Computed values

hybrid DFT (HSE06) gives Nb2Mn3Si in P63/mmc, no. 194 (remark: doubtful) an average volume per atom of 16 Å³/atom.
SevenNet-l3i5 (machine-learned potential) gives Cd3Zn5O8 in Pm, no. 6 an average volume per atom of 14 Å³/atom.
DFT-PBEsol gives Ru2Co2NiSi10 in C2/m, no. 12 an average volume per atom of 13 Å³/atom.
SevenNet-0 (machine-learned potential) predicts that magnesium nitride in R-3c, no. 167 has an average volume per atom of 12 Å³/atom.
r2SCAN+SOC gives MoPt4 in I4/mmm, no. 139 an average volume per atom of 15 Å³/atom.
MACE-MPA-0 (machine-learned potential) predicts that Zr3SnO8 in P-43m has an average volume per atom of 12 Å³/atom.
rev-vdW-DF2 predicts that AuGaS2 in Ibam has an average volume per atom of 22 Å³/atom.
MACE-MPA-0 (machine-learned potential) predicts that Mn3FeB3C in Pm, no. 6 has an average volume per atom of 8 Å³/atom.
DFT (r2SCAN) predicts that Sr3MgPd3 in Cmcm has an average volume per atom of 26 Å³/atom.
hybrid DFT (HSE06) predicts that TaMoRh8 in Cmmm, no. 65 has an average volume per atom of 14 Å³/atom.
SevenNet-l3i5 (machine-learned potential) gives LaCuGa6 in P4/mmm, no. 123 an average volume per atom of 19 Å³/atom.
DFT (r2SCAN) gives Cr2Hf2C3 in C2/m an average volume per atom of 12 Å³/atom.
SevenNet-l3i5 (machine-learned potential) gives MoIr2 in I41/amd, no. 141 an average volume per atom of 15 Å³/atom.
Experiment gives CsAsF4 (P21) a volume of 21.10 Å³/atom (diffraction). SevenNet-l3i5 (machine-learned potential) predicts that CsAsF4 in C2 has an average volume per atom of 23 Å³/atom.
PET-MAD-S 1.6+D3(BJ) (machine-learned potential) gives arsenic telluride in C2/m, no. 12 an average volume per atom of 28 Å³/atom.
DFT (r2SCAN) gives vacancy-ordered double perovskite rubidium hexabromotitanate(IV) an average volume per atom of 33 Å³/atom.
DFT-PBEsol predicts that MgLaNO in Pmc21, no. 26 has an average volume per atom of 16 Å³/atom.
hybrid DFT (HSE06) gives MgAs3P in Pc, no. 7 an average volume per atom of 22 Å³/atom.
DFT (r2SCAN) predicts that IrCu in P4/nmm, no. 129 has an average volume per atom of 13 Å³/atom.
PET-OMat-S (machine-learned potential) predicts that CoNi in Pnma, no. 62 has an average volume per atom of 11 Å³/atom.
DFT-PBEsol predicts that In2GaAs2Sb in P-3m1, no. 164 has an average volume per atom of 23 Å³/atom.
optPBE-vdW predicts that Rb2MgCl2Br2 in I4/mmm, no. 139 has an average volume per atom of 31 Å³/atom.
DFT (r2SCAN) gives Ti3Co2Zn in P4/mmm, no. 123 an average volume per atom of 14 Å³/atom.
DFT-PBEsol gives Mn3InGaAl in Pm, no. 6 an average volume per atom of 14 Å³/atom.
DFT (r2SCAN) predicts that Ti2FePt in P4/mmm has an average volume per atom of 14 Å³/atom.
DFT (r2SCAN) gives Mo4AlGeC2 in Amm2, no. 38 an average volume per atom of 13 Å³/atom.
PET-OMat-S (machine-learned potential) predicts that Sr2GeAsSb in P-1, no. 2 has an average volume per atom of 33 Å³/atom.
PET-MAD-S 1.6 (machine-learned potential) gives Pt5In2 in Cccm, no. 66 an average volume per atom of 17 Å³/atom.
DFT-PBEsol predicts that Sr3Ca3Sn2Si in P-62c, no. 190 has an average volume per atom of 32 Å³/atom.
PET-OMat-S (machine-learned potential) gives Hf2ZrC2N in P-3m1 an average volume per atom of 12 Å³/atom.
EAM (force field) predicts that W3TaMo2Al2 in Pmm2 has an average volume per atom of 17 Å³/atom.
SevenNet-0 (machine-learned potential) gives Ti3Mo3Al2 in R32, no. 155 an average volume per atom of 16 Å³/atom.